Calculated properties

When SrCr2As2 (I4/mmm, No. 139) (ε_[001] = +2.4%, uniaxial) is calculated with PET-OMat-S (machine-learned potential) (remark: doubtful: it relaxed to a cell whose proportions differ from the given one's by over 8%), the ΔE vs. the undeformed cell is 1.740 meV atom⁻¹ and the uniaxial tensile stress (negative in compression) is 1.227 GPa. When W2MoSi6 (C222, No. 21) (+1% (001) biaxial strain) is calculated with PBE0, the calculated minimum direct band gap is 1.585 eV. We ran GGA-PBEsol on Nb6Co7 mu phase and found that its calculated VBM–CBM gap is 0.0 eV. We ran GGA-PBE on wurtzite copper(I) chloride (P6_3mc, No. 186) and found that its volume per atom is 20 Å^3/atom. Experiment gives CuCl (P63mc) a volume of 21.25 Å³/atom (diffraction). We ran GGA-PBE on Hg3S2Se (P3m1) (on the lattice of Cd3S2Se) (remark: doubtful) and found that its C44 is 11.47 GPa, its Voigt-Reuss-Hill Poisson ratio ν_VRH is 0.396, its polycrystalline longitudinal elastic wave velocity v_l is 3.102 km/s, its polycrystalline shear wave velocity is 1.290 km/s and its Debye characteristic temperature from elastic data is 144.3 K. We ran HSE06@PBE on PbSi4C5 (I-4, No. 82) and found that its calculated minimum direct band gap is 3.327 eV. When CuGaTi2O6 (R3) (+0.8% uniaxial strain along [1-100]) is calculated with SevenNet-0 (machine-learned potential), the ΔE vs. the undeformed cell is 0.372 meV atom⁻¹ and the uniaxial tensile stress (negative in compression) is 1.406 GPa. We ran GGA-PBE on zinc-blende aluminum phosphide (-3% (110) biaxial strain) and found that its lowest ω_opt(Γ) (< 0 if imaginary) is 441.6 cm-1.